titanium trisulfide in P2_1/m / revPBE / calculated minimum vertical band gap: 0.338 eV [expt.: optical gap 1.0 eV (rounded literature value)]
tetragonal tungstic oxide in P4/ncc / HSE06@PBE / calculated minimum vertical band gap: 2.728 eV [expt.: WO3 (P21/c): smallest direct gap 3.5 eV (direct optical gap, photoelectrochemical)]
cadmium pyrovanadate in C2/m / TPSS / calculated minimum vertical band gap: 2.730 eV
Al2InP3 in P3m1 / PBE0@PBE / calculated minimum vertical band gap: 3.403 eV
SnPbO2 in P4mm / PBE0@PBE / calculated minimum vertical band gap: 3.151 eV
In2Al3P5 in Imm2, (100) surface, 8.0 Å film / HSE06@PBE / calculated minimum vertical band gap: 2.120 eV
ordered CdS0.5Se0.5 in P3m1 / HSE06@PBE / calculated minimum vertical band gap: 1.619 eV
(110) Al2YN3 surface in Cmc2_1, 5.0 Å thick film / PBE / calculated minimum vertical band gap: 1.785 eV
Si in Ia-3, (110) surface, 9.4 Å film, hydrogen-capped / PBE / calculated minimum vertical band gap: 0.525 eV [expt.: bulk Si (Ia-3): band gap 0.03 eV (far-infrared transmission)]
(110) calcium hydride fluoride surface in F-43m, 9.7 Å thick film / HSE06@PBE / calculated minimum vertical band gap: 5.279 eV
Ga2Al3P2As3 in Imm2, (100) surface, 8.0 Å film / PBE+D3(BJ) / calculated minimum vertical band gap: 1.231 eV
InAlP2 in P3m1, (11-20) surface, 6.0 Å film / PBE / calculated minimum vertical band gap: 1.412 eV [expt.: Al0.5In0.5P (alloy, F-43m): smallest direct gap 2.69 eV (film, 5 K)]
GeSi2 in Imm2, (010) surface, 17.7 Å film, hydrogen-capped / HSE06@PBE / calculated minimum vertical band gap: 1.447 eV
CdI2-type MgI2 in P-3m1, sheet, 4 layers / PBE+D3 / calculated minimum vertical band gap: 3.871 eV
wurtzite InP in P63mc, (11-20) surface, 4.2 Å film / HSE06@PBE / calculated minimum vertical band gap: 2.696 eV [expt.: InP (P63mc): band gap 1.42 eV (nanostructure, 300 K, photoluminescence)]
(11-20) MgLiH3 surface in R3c, 5.0 Å thick film / r²SCAN / calculated minimum vertical band gap: 3.671 eV